Calculated properties

BaCu2O2 in I41/amd, no. 141 (biaxially strained by +3% in the (110) plane) was studied in rigid-ion Morse (force field) (remark: doubtful: it relaxed to a cell whose proportions differ from the given one's by over 8%), where its volume equals 16.4 Å³ per atom. In the lab, unstrained BaCu2O2 (I41/amd) shows a volume of 16.48 Å³/atom (diffraction).
Cd2Zn3S4Te in R3m, no. 160 was studied in r2SCAN, where its onset of strong absorption (10 per μm) equals 3.044 eV, its reflectance at 589 nm equals 21.29 %, its refractive index at 589 nm equals 2.711, its extinction coefficient at 589 nm equals 0.086, its refractive index at 193 nm equals 2.109 and its extinction coefficient at 193 nm equals 2.017.
Within HSE06, GeTa2C2Sn in I-4m2, no. 119 is found to have a formation energy of 0.72 eV per atom.
Within PET-OMat-S+D3(BJ) (machine-learned potential), Hf2SnS5Se in P3m1, no. 156 (remark: without LO-TO splitting) is found to have a highest zone-center phonon frequency of 356 cm⁻¹.
AuNiCo6In4 in P3m1, no. 156 (with the lattice vectors of AuAgCo6In4) was studied in r2SCAN, where its net magnetic moment equals 0.86 μB per atom.
Cd2HfTiO6 in R3, no. 146 (+1.5% axial strain in the [0001] direction) was studied in PBEsol (remark: doubtful), where its hole mass (harmonic mean over directions) equals 1.263 m_e.
Within PBEsol, NbMoCo in Cm (Cm order) is found to have a volume of 14.4 Å³ per atom.
gamma-GaSe in R3m, no. 160 (uniaxial ε_[1-100] = +2.4%, ε⊥ = 0) was studied in PET-OMat-S+D3(BJ) (machine-learned potential), where its energy relative to the unstrained cell equals 3.922 meV/atom and its uniaxial stress, positive in tension equals 2.088 GPa.